[DFT-r2SCAN] WMoSi2C4 (P3m1), +2% uniaxial strain along [0001]: a = 3.085 angstrom, lattice constant c = 11.26 angstrom, density = 6.875 g/cc, avg. NN distance rNN = 1.932 angstrom, shortest C–X distance (X in the first shell) = 1.884 angstrom, longest C bond length in the first coordination shell = 2.144 angstrom
[DFT-r2SCAN] PbHfSi₂O₈ (I-4m2): density = 7.051 g/cc, avg. NN distance rNN = 1.718 angstrom, a = 6.655 angstrom, lattice constant c = 6.060 angstrom, mean bond length between the Pb site and its 8 nearest neighbours = 2.258 angstrom
[AM05] MgMoN2 (P63/mmc), -4.5% biaxial strain in the (10-10) plane: theoretical energy band gap = 0.6 eV
[HISS] HgRb₂SiSe₄ (I-42m): C13 = 7.94 GPa, C33 = 79.24 GPa, C44 = 6.07 GPa, VRH Poisson's ratio = 0.299, aggregate compressional wave velocity VP = 2.688 km s⁻¹, polycrystalline shear wave velocity = 1.439 km s⁻¹
[SCAN] ordered ScTe₀.₅S₀.₅ (P6₃/mmc), under biaxial strain of -2.4% in the (0001) plane: electronic density of states near the Fermi level (within about 0.2 eV) = 0.302 states/eV per atom, strain energy = 10.14 meV atom⁻¹, direction-averaged in-plane stress σip (positive for tension) = -2.971 GPa
[DFT-HSE06] MnRhPtGa (F-43m) (remark: without LO-TO splitting): highest Γ-point phonon frequency = 242 cm⁻¹
[PET-MAD-S 1.6 (machine-learned potential)] ordered KNa₀.₅Li₀.₅Se (P-4m2): formation energy = -1.4 eV per atom
[DFT-r2SCAN] SrZnGa2O5 (C2): hole effective mass (harmonic mean over directions) = 2.153 m_e
[MACE-MPA-0 (machine-learned potential)] In₂Ni₃Ge (P6/mmm): lowest zone-center optical phonon frequency (negative if imaginary) = 62.35 cm⁻¹
[DFT-PBEsol] RhYLaGe (Amm2): compression modulus = 83 GPa
[WC] KNaAg2Se2 (P-3m1): formation energy = -0.7 eV per atom
[DFT (LDA)] PbMg₂GeP₂As₂ (C2): formation energy = -0.2 eV per atom
[PET-OMAD-S (machine-learned potential)] MgYAu2 (Fm-3m): compression modulus = 91 GPa
[DFT-r2SCAN] ordered Sn₀.₄Si₀.₄Ge₀.₂ (R3m), [0001] axis strained uniaxially by -1.6%: electronic density of states near the Fermi level (within about 0.2 eV) = 0.029 states/eV per atom, strain energy = 2.747 meV atom⁻¹, uniaxial stress σ (positive in tension) = -2.098 GPa
[DFT-PBEsol] Ga₄CuPt (P4/mmm): ρλ perpendicular to the c-axis = 9.124 10⁻¹⁶ Ω m², ρ × λ parallel to the c axis = 10.43 10⁻¹⁶ Ω m², VRH Poisson's ratio = 0.393, aggregate compressional wave velocity VP = 3.976 km s⁻¹, polycrystalline shear wave velocity = 1.673 km s⁻¹, θD from the mean sound velocity = 221.0 K
[BEEF-vdW] AuMoZr₂ (Fm-3m), at the lattice parameters of Ti₂MoAu: electronic density of states near the Fermi level (within about 0.2 eV) = 0.686 states/eV per atom, avg. Fermi velocity vF = 4.581 10⁵ m/s
[DFT-r2SCAN] Zn₃Rh₂La (P6/mmm), [1-100] axis strained uniaxially by +1%: lowest zone-center optical phonon frequency (negative if imaginary) = 85.02 cm⁻¹
[PBEsol+SOC] CuSiO3 (Pmma) (remark: not the ground state): theoretical energy band gap = 0.3 eV; vs measured: CuSiO3 (dehydrated dioptase, R-3): band gap = 3.52 eV (powder, 300 K, UV-VIS reflectance)
[DFT-r2SCAN] TaW3Ag2 (Cmmm): mean atomic volume = 17 Å^3/atom
[optB88-vdW] CuRuHf₂ (Fm-3m): lowest zone-center optical phonon frequency (negative if imaginary) = 109.8 cm⁻¹
[PET-OMat-S (machine-learned potential)] Sc₂SbTe (R-3m): lowest zone-center optical phonon frequency (negative if imaginary) = 110.3 cm⁻¹
[DFT (LDA)] Cu₃NaSSe (P3m1): hole effective mass (harmonic mean over directions) = 0.516 m_e
[PET-MAD-S 1.6 (machine-learned potential)] ScGaInAsS₃ (Cm): formation energy = -1.0 eV per atom
[DFT (LDA)] double perovskite La₂MgGeO₆, P = 15 GPa: theoretical minimum direct energy gap = 4.486 eV
[DFT-r2SCAN] Al₅N₂PSbAs (Cm) (remark: doubtful: it relaxed to a cell whose proportions differ from the given one's by over 8%; without LO-TO splitting): highest Γ-point phonon frequency = 631 cm⁻¹
[DFT-PBEsol] ScAuO2 (P63/mmc), -1% biaxial strain in the (0001) plane: strain component in the direction normal to (0001) = 0.616 %
[rev-vdW-DF2] PbSn₃S₈ (R-3) (remark: doubtful: it includes the strain energy of another functional's geometry): formation energy = -0.4 eV per atom
[r2SCAN-L] Al₂PdIr₂FeTi₂ (P-4m2): formation energy = -0.9 eV per atom
[PET-OMat-S (machine-learned potential)] LiO (P4₂/mnm), [100] axis strained uniaxially by -0.8%: mean atomic volume = 10 Å^3/atom; vs measured: unstrained LiO (P63/mmc): volume = 8.37 Å³/atom (diffraction)
[SOGGA11] ordered MgSe₀.₅Te₀.₅ (R-3m), [1-100] axis strained uniaxially by +0.5%: mean atomic volume = 23 Å^3/atom
[DFT-PBEsol] Pd₂LaBaSb₂ (P-3m1): mean atomic volume = 27 Å^3/atom
[SevenNet-l3i5 (machine-learned potential)] ordered Cd₀.₅Zn₀.₅Se (P-4m2): mean atomic volume = 27 Å^3/atom